Computed values

- antifluorite Rb2S (Fm-3m), at 8 GPa: r²SCAN volume 30.3 Å³/atom [lab value: Rb2S (Fm-3m) at ambient pressure: volume 37.31 Å³/atom (diffraction)]
- B2 LiMg (Pm-3m): PET-OMAD-S (machine-learned potential) volume 19.8 Å³/atom
- Li1 N2 P1 (I4̄2d, #122): r²SCAN volume 9.3 Å³/atom [lab value: volume 9.31 Å³/atom (diffraction)]
- B1 In1 N2 (P4̄m2, #115): GGA-PBE volume 10.1 Å³/atom
- cubic GaAs, at 4 GPa: bond-order (force field) volume 21.6 Å³/atom [lab value: GaAs (F-43m) at ambient pressure: volume 22.59 Å³/atom (diffraction)]
- KO3Br (R3m): GGA-PBEsol volume 16.6 Å³/atom [lab value: volume 16.95 Å³/atom (diffraction)]
- Fe2 Si2 Zr1 (I4/mmm, #139): PET-OMAD-S (machine-learned potential) volume 13.4 Å³/atom
- Nb2Zr2CN (P4mm): r²SCAN volume 15.2 Å³/atom
- wurtzite ZnSe (P63mc), at 0.5 GPa: Stillinger-Weber (force field) volume 22.6 Å³/atom [lab value: ZnSe (P63mc) at ambient pressure: volume 22.39 Å³/atom (diffraction)]
- N4 Nb1 Zr3 (P6̄m2, #187): GGA-PBEsol volume 11.4 Å³/atom
- GaAlN2 (P3m1), -2.4% biaxial strain in the (0001) plane: GGA-PBEsol volume 10.6 Å³/atom
- IrPt (P4/mmm): GGA-PBEsol volume 14.5 Å³/atom